DFT results

PW91 gives Hf2Zr3Ti3N8 (P2/m) a density of states within about 0.4 eV of the Fermi energy of 0.364 states/eV per atom. DFT (PBEsol) gives hexagonal AsNa$_{3}$ (P6$_{3}$/mmc) a lowest zone-centre optic mode frequency (negative when imaginary) of 57.74 cm^-1. DFT (PBEsol) predicts that W2CoAl5 (P4/mmm) has a density of states within about 0.2 eV of the Fermi energy of 0.425 states/eV per atom, a spin polarisation near the Fermi level of -55.35 % and a highest spin moment of any atom of 1.257 μ_B. DFT (PBE) predicts that TiSiC2 (Cm) (+1.6% biaxial strain in the (001) plane, other dimensions held) has a calculated E$_{g}$ of 0.98 eV. As measured, O3SrTi (cubic perovskite, Pm-3m) at ambient pressure has a highest zone-centre phonon of 546 cm⁻¹ (earlier experimental reports). DFT (PBEsol) gives tausonite (O$_{3}$SrTi) (at 20 GPa) (remark: without LO-TO splitting) a highest phonon wavenumber at q = 0 (without LO–TO splitting) of 650 cm^-1. PET-OMat-S (machine-learned potential) gives Cd2AsCl (P-6m2) (remark: without LO-TO splitting) a highest phonon wavenumber at q = 0 (without LO–TO splitting) of 144 cm^-1. DFT (PBE) predicts that Zn2SSe (P3m1) has a calculated E$_{g}$ of 1.38 eV. PET-OMat-S (machine-learned potential) gives hexagonal Al$_{2}$Cs$_{3}$Ge$_{3}$Nb (P$\bar{6}$2m) (remark: without LO-TO splitting) a highest phonon wavenumber at q = 0 (without LO–TO splitting) of 302 cm^-1.